Calculated properties

SbNO [Cc], (001) in-plane biaxial strain of +1%, no out-of-plane cell relaxation; DD-r2SCANH; calculated VBM–CBM gap: 3.70 eV
Ru₃HfTaTi [P3m1], lattice parameters set to TiTaNbRu₃ values; SOGGA; calculated VBM–CBM gap: 0.00 eV
molybdenum ditelluride [Pnnm]; DFT (PBEsol); calculated VBM–CBM gap: 0.00 eV [measured: MoTe2 (2H, P63/mmc): band gap = 0.88 eV (300 K, infrared measurement at ambient conditions)]
AlInTlAgF₆ [F4̄3m]; HSE06 hybrid DFT; calculated VBM–CBM gap: 4.10 eV
Cd2Hg2ZnSe5 [Cm]; HSE06 hybrid DFT; calculated VBM–CBM gap: 0.84 eV
SnCeO₄ [P4/mmm], (001) in-plane biaxial strain of -4.5%, no out-of-plane cell relaxation; HISS; calculated VBM–CBM gap: 3.23 eV
ZnHg₂Mg₃S₆ [P3m1], lattice parameters set to Cd₃Hg₂ZnS₆ values; HSE06 hybrid DFT; calculated VBM–CBM gap: 1.51 eV
B3 zinc oxide; PBEsol0; calculated VBM–CBM gap: 3.07 eV [measured: band gap = 3.27 eV (zinc blende)]